First-principles data

crystal & symmetry & case & method & remark & result & experiment \\
\hline
antifluorite diberyllium boride & - & - & DFT (LDA) & - & cell length a 4.506 Å & a = 4.67 Å (cubic) \\
barium zinc tungstate & No. 225 & - & vdW-DF-cx & - & mean atomic volume 13.3 Å³ per atom & volume 13.37 Å³/atom (diffraction) \\
indium(III) hydroxide & No. 148 & - & DFT-r2SCAN & - & calculated smallest direct gap 3.67 eV & In(OH)3 (cubic, Im-3): band gap 4.99 eV (powder, UV-vis diffuse reflectance) \\
chalcopyrite cadmium germanium diphosphide & - & - & revTPSS & - & calculated smallest direct gap 0.95 eV & band gap 1.8 eV (chalcopyrite, 298 K) \\
wurtzite zinc(II) sulfide & No. 186 & with r2SCAN cell and atomic positions & G0W0@r²SCAN & - & calculated Eg 3.80 eV & band gap 3.87 eV \\
L12 PdAu3 & Pm-3m & - & RPBE & - & mean atomic volume 17.8 Å³ per atom & - \\
stibiocolumbite (NbSbO₄) & - & - & BLYP & - & calculated smallest direct gap 2.88 eV & band gap 3.12 eV (powder) \\
caesium carbonate & No. 14 & - & DFT-PBEsol & - & formation enthalpy -1.81 eV atom⁻¹ & formation enthalpy -1139.7 kJ/mol (298 K) \\
wolframite-type manganese(II) molybdate & No. 13 & - & r²SCAN0 & in its own antiferromagnetic order & magnetic moment 0.00 μ_B/atom & - \\
ferrous iodide & No. 164 & at the r2SCAN+U+rVV10 geometry & HLE17 & - & calculated Eg 0.88 eV & - \\
gadolinium ferrite & No. 62 & - & optB88-vdW & without LO-TO splitting & maximum zone-center phonon frequency (no LO-TO splitting) 551 cm-1 & highest zone-centre phonon 640.5 cm⁻¹ (powder, 80 K, Raman) \\
CdCl2-type nickel diiodide & - & - & rev-vdW-DF2 & - & mean atomic volume 28.2 Å³ per atom & - \\
Cu2 S4 Sn1 Tl2 & No. 72 & - & r²SCAN+D4 & - & cell length a 5.278 Å; b lattice parameter 11.405 Å; lattice parameter c 13.527 Å & a = 5.379, b = 11.268, c = 13.413 Å (175 K, diffraction, on the paper's own axes) \\
caesium silver bismuth chloride double perovskite & - & - & BLYP & - & mean atomic volume 35.1 Å³ per atom & volume 31.43 Å³/atom (293 K, diffraction) \\
hexagonal lutetium manganite & No. 185 & - & BLYP & - & calculated smallest direct gap 0.69 eV & LuMnO3 (P63cm): smallest direct gap 1.5 eV (film, direct Tauc plot) \\
ilmenite magnesium metatitanate & - & - & optB88-vdW & - & formation enthalpy -3.27 eV atom⁻¹ & formation enthalpy -1573 kJ/mol (geikielite, rhombohedral, 298 K) \\